First-principles data

r2SCAN run on (0001) WRh3 surface (P6_3/mmc) finished: surface energy per unit area = 2.60 J m⁻²
HSE06 run on Ca5Sn3O (I4/mcm) finished: calculated bandgap = 0.00 eV
r2SCAN run on Ti5Nb2O14 (P4_2/mnm) finished: modulus of elasticity in shear = 107 GPa, Young's modulus E = 276 GPa
r2SCAN run on TiCo7 (Fm-3m), (111) surface (remark: on the TiCo3 side of (111), next to Ti) finished: r2SCAN activation energy for dissociation of adsorbed CH4 = 0.79 eV, r2SCAN CH4(g) dissociative chemisorption barrier = 0.587 eV, ETS for CH4 dissociation in r2SCAN = 0.59 eV
r2SCAN+rVV10 run on HgZn2Se2S (Cmc2_1) finished: calculated bandgap = 1.11 eV
r2SCAN run on CaY2Mg5 (Cmmm) finished: ΔHf = -0.07 eV atom⁻¹
r2SCAN+rVV10 run on cubic barium fluoride finished: density = 4.97 g cm⁻³, cohesive energy of the solid = 5.56 eV atom⁻¹; vs experiment: density = 4.893 g/cm³ (CaF2 type), cohesive energy = 5.297 eV per atom
r2SCAN run on (100) PrCoSbH surface (P4/nmm) finished: surface energy per unit area = 1.10 J m⁻²
r2SCAN+U+rVV10 run on Ni2SiO4 (Fd-3m) finished: B0 = 230 GPa; vs experiment: bulk modulus = 227 GPa (single crystal, single-crystal X-ray diffraction in a diamond cell)
r2SCAN+rVV10 run on La3Si6N11 (P4bm) finished: average volume per atom = 12.5 Å3/atom; vs experiment: volume = 12.59 Å³/atom (293 K, diffraction)
r2SCAN run on Sc4Se3S2 (C2/m) finished: average volume per atom = 21.5 Å3/atom
HSE06 run on AgCd2InS4 (Cm) finished: calculated smallest direct gap = 1.23 eV
r2SCAN run on (107) La3Cu4Sb4 surface (Immm), slab: large finished: oxygen adsorption energy calculated with the r²SCAN functional = -1.919 eV
r2SCAN run on SrPd2Ga2 (P4/nmm) finished: ΔHf = -0.75 eV atom⁻¹
RPBE run on (111) cubic Laves phase CaPd2 surface finished: adsorption energy of atomic nitrogen at the GGA-RPBE level = 0.79 eV
r2SCAN run on yttrium orthoaluminate perovskite, neutral v(Al) center finished: total magnetic moment change ΔM upon vacancy formation = 1 Bohr magnetons
r2SCAN run on BaMg2Ag9 (I4_1/amd), neutral v(Mg) center finished: total magnetic moment change ΔM upon vacancy formation = 0.00 Bohr magnetons
r2SCAN run on (103) BaLa2Ta2N6 surface (I4/mmm) finished: surface energy per unit area = 1.04 J m⁻²
the study of a defect in HSE06 (with r2SCAN+rVV10's lattice and size correction) run on Nd3S2Br5 (Pnma), Hf(Nd) center (remark: 4f levels left out) finished: EC − ED (HSE06) = 0.82 eV, acceptor transition level of the defect above the valence band maximum (HSE06) = 3.68 eV, ionisation energy of the defect's deepest level with respect to the nearer band edge (HSE06) = 0.82 eV
r2SCAN run on CoNiSi4 (P4/mmm) finished: average volume per atom = 12.6 Å3/atom
r2SCAN+rVV10 run on BaAu2GeSe4 (C222_1) finished: modulus of elasticity in shear = 13 GPa, Young's modulus E = 36 GPa
r2SCAN run on Ag8V7TcF48 (P-1) finished: modulus of elasticity in shear = 8 GPa, Young's modulus E = 20 GPa
r2SCAN+U+rVV10 run on MnVOF5·4H2O (P2_1) (remark: the magnetic order is undecided) finished: site magnetic moment (max.) = 4.09 Bohr magnetons, saturation magnetisation μ_0M_s = 0.00 T, E(lowest non-FM order) − E(FM) = -1 meV per magnetic atom
r2SCAN run on Mn3Co4Ge (I4/mmm) finished: average volume per atom = 11.8 Å3/atom